DFT results

formula  symmetry  case  functional  result  experiment
Ba4Bi2Se  I-42d  -  DD-r2SCANH with spin-orbit coupling  calculated energy gap 1.1 eV  -
monoclinic SiO2  C2/m  -  HSE  calculated smallest direct band-gap energy Eg,dir 7.42 eV  SiO2 (P42/mnm): optical gap 8.75 eV (single crystal, 290 K, optical absorption threshold)
trigonal potassium strontium oxide (K2SrO2)  P-3m1  -  r2SCAN+rVV10  G 20 GPa; Young's modulus (Y) 50 GPa  -
cubic Ni31GeO32  Pm-3m  -  r2SCAN+U  density ρ 6.73 g/cc; energy above the convex hull of competing phases 54 meV/atom  -
B27-TiB  -  -  r²SCAN  magnetic moment per atom 0.0 μ_B/atom  -
triclinic Bi3AsO6  P-1  (1-10) slab  r²SCAN  γ_surf 0.1 J m⁻²  -
triclinic potassium tin fluoride (KSnF3)  P-1  -  r2SCAN+rVV10  hole self-trapping energy 0.73 eV; self-trapped hole (STH) level above Ev 1.87 eV  -
cubic scandium zirconium oxide (ScZr3O)  Pm-3m  (310) slab  r²SCAN  γ_surf 1.8 J m⁻²  -